Calculated properties

With GFN1-xTB (tight binding), we obtain for Ga2PAs (R-3m) a volume per atom of 19.0 A^3/atom.
Calculations on VFeSb (F-43m) (at 8 GPa) with PET-MAD-S 1.6 (machine-learned potential) yield a volume per atom of 15.2 A^3/atom.
When unstrained BPO4 (I-4) is measured, the volume is 10.38 Å³/atom (diffraction). With MACE-MPA-0+D3(BJ) (machine-learned potential), we obtain for cristobalite-type boron orthophosphate (+2% equibiaxial strain in (100)) a volume per atom of 11.0 A^3/atom.
Experiment gives ZrH2 (I4/mmm) a volume of 9.09 Å³/atom (diffraction). Calculations on epsilon-ZrH2 (I4/mmm) with DFT (r2SCAN) yield a volume per atom of 9.2 A^3/atom.
Calculations on L11 PtCu with MACE-MPA-0 (machine-learned potential) yield a volume per atom of 14.0 A^3/atom.
Calculations on BaSn5 (P6/mmm) with DFT (PBE) yield a volume per atom of 33.4 A^3/atom.
Measurements on RbI (Fm-3m) find a volume of 49.21 Å³/atom (diffraction). With DFT-LDA, we obtain for CsCl-type rubidium iodide (Pm3̄m) a volume per atom of 38.3 A^3/atom.
In the lab, ZnO (P63mc) shows a volume of 11.80 Å³/atom (diffraction). Calculations on wurtzite ZnO (P63mc) with RPBE yield a volume per atom of 12.8 A^3/atom.